When Fe2GeO4 [I-42m, tetragonal] is calculated with PET-OMat-S (machine-learned potential) (remark: not the ground state; doubtful: it relaxed to a cell whose proportions differ from the given one's by over 8%), the atomic volume is 14 Å³ per atom. As measured, Fe2GeO4 (Fd-3m) has a volume of 10.63 Å³/atom (diffraction).
We ran GGA-PBE on Ni2GaBi [Pmn21] (+0.75% uniaxial strain along [001]) and found that its atomic volume is 16 Å³ per atom.
When O6Pb2ScTa [Pmm2, orthorhombic] (+2% uniaxial strain along [001]) is calculated with GGA-PBE, the atomic volume is 14 Å³ per atom.
We ran GGA-PBEsol on MoN3TaW [Amm2, orthorhombic] and found that its atomic volume is 10 Å³ per atom.
We ran GGA-PBE on BC2Ge2 [I4/mmm, tetragonal] and found that its atomic volume is 13 Å³ per atom.
When Al2C4Ta3Ti3 [P3m1, trigonal] is calculated with GGA-PBE, the atomic volume is 13 Å³ per atom.
We ran GGA-PBEsol on O4RuV [Cmmm, orthorhombic] (+1.5% biaxial strain in the (001) plane) and found that its atomic volume is 10 Å³ per atom.
When TaW [Cmme] (+0.5% biaxial strain in the (100) plane) is calculated with r2SCAN meta-GGA, the atomic volume is 17 Å³ per atom.